Calculated properties

Q: What does r2SCAN give for ZrVTa2Si2 (Amm2, orthorhombic) (pressurized to 6 GPa)?
A: The atomic volume is 15.7 A^3/atom.

Q: What does PET-OMat-S (machine-learned potential) give for alpha-Bi?
A: The atomic volume is 36.7 A^3/atom.
Measurements on Bi (R-3m) find a volume of 35.38 Å³/atom (diffraction).

Q: What does PBE give for Cs4BiVCl12 (P-3m1, trigonal)?
A: The atomic volume is 34.6 A^3/atom.

Task: estimate the vdW-DF-C09 result for ordered Hf0.5Zr0.5O2 (P-4m2, tetragonal).
Answer: atomic volume 11.1 A^3/atom

Q: What does r2SCAN give for ordered Ga0.5Al0.5P (P-4m2, tetragonal) (pressurized to 1.5 GPa)?
A: The atomic volume is 20.1 A^3/atom.

Q: What does PBE give for Pd3NiGe4 (Pm, monoclinic) (pressurized to 2.5 GPa)?
A: The atomic volume is 15.8 A^3/atom.

Task: estimate the PBE result for CrCTe (Pmn21, orthorhombic) (biaxially strained by +2% in the (010) plane).
Answer: atomic volume 15.8 A^3/atom

Q: What does LAK give for hexagonal CsCdBr3?
A: The atomic volume is 35.5 A^3/atom.
In experiments on CsCdBr3 (P63mc), the volume is 34.87 Å³/atom (293 K, diffraction).

Task: estimate the MACE-MPA-0 (machine-learned potential) result for GaBP2 (P-4m2).
Answer: atomic volume 15.6 A^3/atom

Q: What does PBE give for Ba2CrSi3 (Pnma, orthorhombic)?
A: The atomic volume is 26.7 A^3/atom.

Q: What does PBEsol give for ordered Si2.5Ge0.5C2 (Cm, monoclinic) (+0.5% strain applied along the [100] axis)?
A: The atomic volume is 12.0 A^3/atom.

Q: What does EAM (force field) give for FeAu2Ni (P4/mmm) (remark: not the ground state)?
A: The atomic volume is 14.1 A^3/atom.